compound & symmetry & system & experimental value & functional & remark & calculated band gap Eg [eV] \\
\hline
N & P-1 & +1.5% uniaxial strain along [010], other dimensions held & N2 (Pa-3): optical gap = 8.5 eV (film, 6 K, VUV absorption) & r2SCANh & - & 8.4 \\
Ba2CaSn2O7 & I4/mmm & at 10 GPa & - & r2SCAN & - & 3.6 \\
Cu₂GeS₃ & Cm, No. 8 & chemically ordered, Imm2 & Cu2GeS3 (Cc): band gap = 1.59 eV (exciton photoluminescence) & HSE06 & - & 0.7 \\
AlN & - & applied [1-100]–[11-20] shear of +3% & unstrained AlN (wurtzite, P63mc): band gap = 6.2 eV (300 K, direct) & LDA & - & 4.3 \\
Cu₃Si & Fm-3m, No. 225 & fixed Fe₃Si cell & - & HSE06 & - & 0.0 \\
Ga₂In₂Au₇ & C2/m, No. 12 & 5 GPa & - & HSE06 & - & 0.0 \\
TiC & P-6m2 & on the lattice of MoC & - & HSE06 & - & 0.0 \\
NbYSrBaO₆ & I-4, No. 82 & - & - & DD-PBE0 & - & 5.2 \\
Nb₂SnPb₃O₉ & P4/mmm, No. 123 & 1.5 GPa & - & PBEsol & - & 0.0 \\
Pd₂PtCoSi₅ & P3m1, No. 156 & - & - & LDA & - & 0.0 \\
InCdCsP₂ & C2/m, No. 12 & - & - & PBEsol & - & 0.6 \\
BaYFeNiO5 & P4mm & - & - & PBEsol+DMFT & - & 2.1 \\
RuSb & Pnma & +0.8% biaxial strain in the (010) plane & unstrained RuSb (Pnma): band gap = 0 eV (a metal, no gap) & r2SCAN & - & 0.0 \\
Bi₃Sr₄Li₄Sb & I4mm, No. 107 & - & - & evGW0@r2SCAN & doubtful: differences from other cells or methods may come from unequal k-meshes, smearings or other settings & 1.4 \\
ordered SrRhGe₀.₅Si₀.₅ & P4mm, No. 99 & under biaxial strain of -3% in the (001) plane & - & PBEsol & - & 0.0 \\
In₂PdNi & Pmm2, No. 25 & under biaxial strain of +0.5% in the (001) plane & - & r2SCAN & - & 0.0 \\
Al₄Mo₃ & I4/mmm, No. 139 & fixed Fe₃Al₄ cell & - & PBEsol & - & 0.0 \\
B1 ZnO & - & +1.5% [001] uniaxial strain, lateral dimensions fixed & unstrained ZnO (hexagonal, P63mc): band gap = 3.3 eV & HSE06 & - & 2.6 \\
ordered Ba₀.₅Sr₀.₅ZrO₃ & R3m, No. 160 & - & - & HSE06 & - & 4.9 \\
TiPt3S3Se5 & P3m1 & - & - & PBEsol+DMFT & - & 0.0 \\
Pt₄LaBa & F-43m, No. 216 & - & - & PBEsol+SOC & - & 0.0 \\
NaCl-type BaS & - & under biaxial strain of +0.8% in the (111) plane & unstrained BaS (Fm-3m): band gap = 4.0 eV & HSE06 & - & 3.1 \\
Ag2Zn2AlGaSe6 & P1 & -3% uniaxial strain along [010] & - & LDA & - & 0.2 \\
Al₅AgCu₄ & P4/mmm, No. 123 & +2.4% [110] uniaxial strain, lateral dimensions fixed & - & HSEsol & - & 0.0 \\